Simulation summary

With r²SCAN+D3(BJ), we obtain for SbSBr (space group Pnma) (+2% (010) biaxial strain) a theoretical energy gap of 2.01 eV. In the lab, unstrained SbSBr (SbSI type, Pnma) shows a band gap of 2.22 eV.
With BLYP, we obtain for ordered Mg0.25Zn0.75O (space group Cm) a theoretical energy gap of 1.52 eV. Experiment gives Mg0.25Zn0.75O (alloy, P63mc) a band gap of 3.83 eV (film, optical absorption).